{"formula": "ScTlGeCl6", "sg": "P312", "case": "(11-20) surface, 6.7 Å film", "xc": "r²SCAN", "EA [eV]": 3.52}
{"formula": "YbBi2O4Br", "sg": "P4/mmm", "case": "V_O× defect, 32-atom cell", "xc": "r²SCAN", "mean radial shift ⟨Δr⟩ of the defect's first neighbours (negative if inward) [Å]": 0.187, "displacement d_max of the most displaced host atom [Å]": 0.234}
{"formula": "FeHfF6", "sg": "Fm-3m", "xc": "r²SCAN", "electronic DOS in a window of about ±0.4 eV centered on the Fermi energy [states/eV per atom]": 0.514, "spin polarisation in the vicinity of the Fermi level [%]": -100, "maximum spin magnetic moment on a single atom [Bohr magnetons]": 3.753}
{"formula": "intermetallic Ni2AgCuIn8", "sg": "P422", "case": "(110) surface, 13.9 Å film", "xc": "BEEF-vdW", "WF [eV]": 4.55}
{"formula": "CsNiC3N3S3", "sg": "P2_1/c", "case": "V_C× defect (site 3 of 3), 44-atom cell", "xc": "PBEsol+DMFT", "largest lasting magnetic moment of any d shell in the paramagnetic regime [Bohr magnetons]": 1.799, "largest unscreened (instantaneous) d-shell local moment [Bohr magnetons]": 1.868}
{"formula": "niobium palladium silicide (NbPdSi)", "sg": "Pnma", "case": "(010) surface, 7.5 Å film", "xc": "GGA-PBEsol", "WF [eV]": 4.49}
{"formula": "ordered GeS0.5Te0.5", "sg": "P2_1/m", "case": "(100) surface, 5.8 Å film", "xc": "HSEsol+SOC", "remark": "doubtful: the cell's symmetry or starting geometry may have kept it from a lower structure", "theoretical bandgap [eV]": 1.27}
{"formula": "intermetallic Nb4W3Mo4", "case": "(110) thin film, about 9 Å thick (on the ordered crystal's own axes), with Ta for the outermost W", "xc": "MS0", "WF [eV]": 4.20}
{"formula": "zirconium nickel carbide (Zr4NiC3)", "sg": "P6_3/mmc", "case": "Cl_C defect (site 1 of 2), 1 in 18", "xc": "r²SCAN+rVV10", "electronic DOS in a window of about ±0.4 eV centered on the Fermi energy [states/eV per atom]": 0.338}
{"formula": "calcium hexafluorotitanate (CaTiF6)", "sg": "Fm-3m", "case": "O_F defect, 1 in 24", "xc": "r²SCAN", "substitution energy [eV]": 4.28}
{"formula": "intermetallic Mg2In3", "sg": "R-3m", "xc": "r²SCAN", "electronic DOS in a window of about ±0.2 eV centered on the Fermi energy [states/eV per atom]": 0.369}
{"formula": "W2ReS3Se3", "sg": "Cm", "case": "two-dimensional (2D) nanosheet, 2 layers", "xc": "DFT-LDA", "electronic DOS in a window of about ±0.2 eV centered on the Fermi energy [states/eV per atom]": 0.545}
{"formula": "Ca8PN4", "sg": "F-43m", "case": "(001) surface, 5.2 Å film", "xc": "vdW-DF-C09", "remark": "doubtful", "WF [eV]": 0.85}
{"formula": "rock salt plutonium monotelluride", "case": "(110) surface, 4.3 Å film", "xc": "DFT-LDA", "total magnetic moment per atom [Bohr magnetons per atom]": 3.00}
{"formula": "copper silver bismuth oxide (CuAgBiO4)", "sg": "P-1", "xc": "HSE", "total magnetic moment per atom [Bohr magnetons per atom]": 0.14}
{"formula": "intermetallic RhCoZnSn", "sg": "F-43m", "case": "(110) surface, 6.4 Å film", "xc": "GGA-PBEsol", "remark": "doubtful", "total magnetic moment per atom [Bohr magnetons per atom]": 0.17}
{"formula": "Sr3PdSn3Bi2", "sg": "P-62m", "case": "(10-10) surface, 7.1 Å film", "xc": "r²SCAN+SOC", "WF [eV]": 2.64}
{"formula": "CrMo3B4", "sg": "Cm", "xc": "GGA-PBEsol", "electronic DOS in a window of about ±0.4 eV centered on the Fermi energy [states/eV per atom]": 0.517, "energy of mixing ΔE_mix (reference states: CrB and MoB, both in space group Cmcm) [meV atom⁻¹]": 30.24}
{"formula": "intermetallic Y2ZrRh3", "sg": "P-3m1", "case": "(10-10) surface, 12.2 Å film", "xc": "r²SCAN", "average nearest-neighbor distance [Å]": 2.779, "slab thickness d between the centres of the outermost atoms [Å]": 11.08, "min. internuclear distance [Å]": 2.669}
{"formula": "Ga3Al5As7Sb", "sg": "Cm", "case": "Si substituting for Ga (site 2 of 3), 1 in 6", "xc": "r²SCAN+D3(BJ)", "remark": "doubtful", "substitution energy [eV]": 1.67}
{"formula": "lanthanum molybdenum oxide (LaMoO4)", "sg": "C2/c", "case": "(010) surface, 17.2 Å film", "xc": "r²SCAN", "maximum spin magnetic moment on a single atom [Bohr magnetons]": 1.109}
{"formula": "Na5Cl4Br", "sg": "C2/m", "case": "(010) surface, 4.0 Å film", "xc": "r²SCAN", "E_vac − E_VBM [eV]": 6.64}
{"formula": "iridium(III) bromide (IrBr3)", "sg": "C2/m", "xc": "rVV10", "atomic volume [Å3/atom]": 27.0, "experiment": "volume 25.96 Å³/atom (diffraction)"}
{"formula": "Zn2Sn2PBi3", "sg": "C2", "xc": "HSE", "remark": "doubtful: it includes the strain energy of another functional's geometry", "formation energy [eV per atom]": -0.01}